Computed values

Formula  Symmetry  Case  experiment  Theory  Remark  Result
orthorhombic CoNiB  Ima2, #46  -  -  DFT (PBEsol)  -  volume 8.4 Å³ per atom
CsCl-type ruthenium monosilicide  Pm-3m, #221  -4.5% [001] uniaxial strain, lateral dimensions fixed  -  PET-MAD-S 1.6 (machine-learned potential)  -  energy relative to the unstrained cell 38.21 meV/atom; uniaxial stress, positive in tension -23.19 GPa
orthorhombic MgZn3S4  Pmm2, #25  -  -  DFT (PBE)  -  longest distance from Zn to its first shell of neighbours 2.373 Å
orthorhombic Pd3Nb2Se8  Pbam, #55  P = 6 GPa  -  DFT (PBEsol)  -  lattice constant a 10.01 Å; lattice constant b 14.61 Å; lattice constant c 3.457 Å; density 7.465 g/cm³; mean distance to the nearest neighbour 2.448 Å; shortest distance from Pd to its first shell of neighbours 2.376 Å
tetragonal tungsten disilicide  -  -  volume 13.48 Å³/atom (diffraction)  r2SCAN meta-GGA  -  volume 13.4 Å³ per atom
GaAl2N3  Cm  Cm order with 39% unlike pairs  -  DFT (PBE)  -  lattice constant a 11.57 Å; lattice constant b 3.158 Å; lattice constant c 7.477 Å; density 4.168 g/cm³; mean distance to the nearest neighbour 1.911 Å; β of the conventional cell 104.8 °
rhombohedral lutetium chromite  R-3c, #167  -  -  DFT (PBE)  doubtful  hole mass (harmonic mean over directions) 7.321 m_e
MgSbF5  P21/c  -  -  DFT (PBE)  -  calculated smallest direct gap 4.223 eV
cubic perovskite YAlO3  Pm-3m  -  YAlO3 (perovskite, Pnma): formation enthalpy -1813.4 kJ/mol (298 K)  r2SCAN meta-GGA  -  formation energy -3.58 eV per atom
hexagonal WMoP2Br2  P-6m2, #187  P = 1 GPa  -  rev-vdW-DF2  -  calculated band gap 0.00 eV
monoclinic GeSi5N8  Pm, #6  under biaxial strain of +2% in the (001) plane  -  GFN1-xTB (tight binding)  -  volume 11.8 Å³ per atom
AsI3  -  sheet, +0.5% biaxial strain in its plane  -  HSE06@PBE  -  ionization energy 6.52 eV
trigonal SnGe  P3m1, #156  under biaxial strain of +2% in the (0001) plane  -  r2SCAN meta-GGA  -  energy relative to the unstrained cell 7.536 meV/atom; mean in-plane stress, positive in tension 2.160 GPa
monoclinic Ti4PtNi3Si4  Pm, #6  under biaxial strain of -1.2% in the (001) plane  -  vdW-DF-cx  doubtful: the average over energy may be far from the value at the Fermi level itself, and can even change the other way  density of states within about 0.4 eV of the Fermi level 0.495 states/eV per atom
trigonal SnSi2Ge3  P3m1, #156  under biaxial strain of -2.4% in the (11-20) plane  -  GFN1-xTB (tight binding)  -  volume 24.0 Å³ per atom
rutile hafnia  -  uniaxial [100] strain of +3.6%  unstrained HfO2 (phase not stated): electronic permittivity 4 (refractive index squared)  DFT (PBE)  -  mean electronic relative permittivity 4.699